Within PBEsol, the (11-20) surface of L11 CoPt (R-3m) (9.3 Å film) is found to have a work function φ of 4.8 eV. An ultrathin sheet of monoclinic ordered GeS0.5Se0.5 (No. 11) (3 layers) was studied in HSE06@PBE, where its calculated Eg (direct) equals 1.592 eV. As measured, bulk GeS0.5Se0.5 (alloy, Pnma) has a smallest direct gap of 1.38 eV (polarised absorption and photoreflectance). tetragonal Ga2InSb3 (No. 119) was studied in PBEsol (remark: without LO-TO splitting), where its maximum zone-center phonon frequency (no LO-TO splitting) equals 209 1/cm. Within PBE, cubic H6KRb2Sc (110) (No. 225) (13.0 Å film) is found to have an electron affinity χ of 1.9 eV. TaWS3Se (P3m1) was studied in PBE+D3(BJ) (remark: doubtful), where its average DOS within approximately ±0.4 eV of the Fermi level equals 0.340 states/eV per atom. Within PBE, NaMgAs (P4/nmm) is found to have a cell length a of 4.423 Å, a lattice parameter c of 7.175 Å, a D_calc of 2.892 g/cc, an average distance from each atom to its closest neighbor of 2.799 Å and a shortest interatomic distance of 2.705 Å. Experimentally, it has a = 4.422 Å. A neutral Se vacancy (site 2 of 3) in Zn2SSe (P3m1) (36-atom cell) was studied in HSE06@PBE, where its calculated maximum gap around the Fermi energy equals 2.607 eV and its calculated occupied-unoccupied gap equals 2.607 eV. Te-site Cl (Cl_Te) (site 1 of 2) in trigonal SSeTe2W2 (No. 156) (1 in 8) was studied in r2SCAN+rVV10, where its calculated maximum gap around the Fermi energy equals 0.324 eV and its calculated occupied-unoccupied gap equals 0.000 eV. orthorhombic AlF8GaNa2 (No. 38) was studied in PBEsol+D3 (remark: doubtful: it includes the strain energy of another functional's geometry), where its ΔEf equals -3.0 eV per atom. Within PBE, a (11-20) thin film of NTa (about 7 Å thick) is found to have an average DOS within approximately ±0.2 eV of the Fermi level of 0.542 states/eV per atom. trigonal Co2Fe (0001) (No. 164) (6.2 Å film) was studied in PBE, where its net magnetization equals 2.0 μB per atom. hexagonal S2W (No. 194) was studied in MS2 (remark: doubtful: it includes the strain energy of another functional's geometry), where its ΔEf equals -0.8 eV per atom. Measurements on it find a formation enthalpy of -259.4 kJ/mol (thermochemical tables). Within PBE+D3(BJ), monoclinic CdI4Pb (No. 10) is found to have an incompressibility of 15 GPa. Within PBE, orthorhombic B2FeMn (010) (No. 26) (12.1 Å film) is found to have a work function φ of 4.6 eV. sillimanite (Al2O5Si) was studied in r2SCAN, where its cell length a equals 7.670 Å, its lattice constant b equals 5.768 Å and its lattice parameter c equals 7.497 Å. In experiments on it, a = 7.488, b = 7.681 Å (sillimanite, single crystal, 298 K, Pbnm setting, single-crystal X-ray diffraction, on the paper's own axes). Nb2WMoS8 (Pmm2) was studied in LDA, where its average DOS within approximately ±0.4 eV of the Fermi level equals 0.435 states/eV per atom.